Formula; Space group; System; Theory; Result; expt.
Mg2N2Ni; C2/m; -; r²SCAN; "a-axis length 10.41 Å; unit cell dimension b 4.104 Å; cell parameter along the c axis 6.675 Å; density ρ 3.742 g/cc; average nearest-neighbor distance 1.924 Å; lattice parameter β (conventional cell) 122.6 degrees"; -
AlAuNiZr; P-3m1; -; r²SCAN; "a-axis length 4.262 Å; cell parameter along the c axis 8.388 Å; density ρ 9.407 g/cc; average nearest-neighbor distance 2.558 Å"; -
delafossite CoO2Pd; -; at 10 GPa; r²SCAN; "a-axis length 2.778 Å; cell parameter along the c axis 17.63 Å; density ρ 8.344 g/cc; average nearest-neighbor distance 1.897 Å; minimum first-shell distance around O 1.870 Å; longest O–X distance (X = first-shell neighbor) 1.976 Å"; CoO2Pd (3R delafossite, R-3m) at ambient pressure: a = 2.83, c = 17.73 Å (300 K)
wurtzite BeO; P63mc; -; PBEsol; "a-axis length 2.696 Å; cell parameter along the c axis 4.378 Å; density ρ 3.014 g/cc; average nearest-neighbor distance 1.646 Å; average nearest-neighbor distance around O (CN = 4) 1.648 Å"; a = 2.698, c = 4.38 Å (wurtzite, 298 K), density 3 g/cm³ (fiber)
rock-salt SrO; Fm-3m; -0.8% uniaxial strain along [111]; r²SCAN; "a-axis length 5.153 Å; density ρ 5.030 g/cc; average nearest-neighbor distance 2.577 Å; minimum first-shell distance around O 2.577 Å; longest O–X distance (X = first-shell neighbor) 2.577 Å; ⟨ε⊥⟩ 0.206 %"; "unstrained SrO (Fm-3m): a = 5.16 Å (powder, X-ray diffraction); unstrained SrO (cubic, Fm-3m): density 4.99 g/cm³ (single crystal, 300 K)"
alpha-Bi2O5Se; Aem2; +4.5% biaxial strain in the (001) plane; r²SCAN+D3(BJ); "a-axis length 11.87 Å; unit cell dimension b 17.00 Å; cell parameter along the c axis 5.365 Å; density ρ 7.079 g/cc; average nearest-neighbor distance 1.931 Å; minimum first-shell distance around Se 1.694 Å"; Bi2O5Se (Aem2): a = 11.425, b = 16.244, c = 5.487 Å (293 K, diffraction, on the paper's own axes)
AsGa3InP3; Amm2; +1% uniaxial strain along [001]; HSE06; "a-axis length 3.964 Å; unit cell dimension b 7.939 Å; cell parameter along the c axis 11.38 Å; density ρ 4.560 g/cc; average nearest-neighbor distance 2.400 Å; minimum first-shell distance around As 2.473 Å"; -
BiNaO6Sc2; R3; at 8 GPa; r²SCAN; "a-axis length 5.397 Å; cell parameter along the c axis 14.31 Å; density ρ 5.767 g/cc; average nearest-neighbor distance 2.059 Å"; -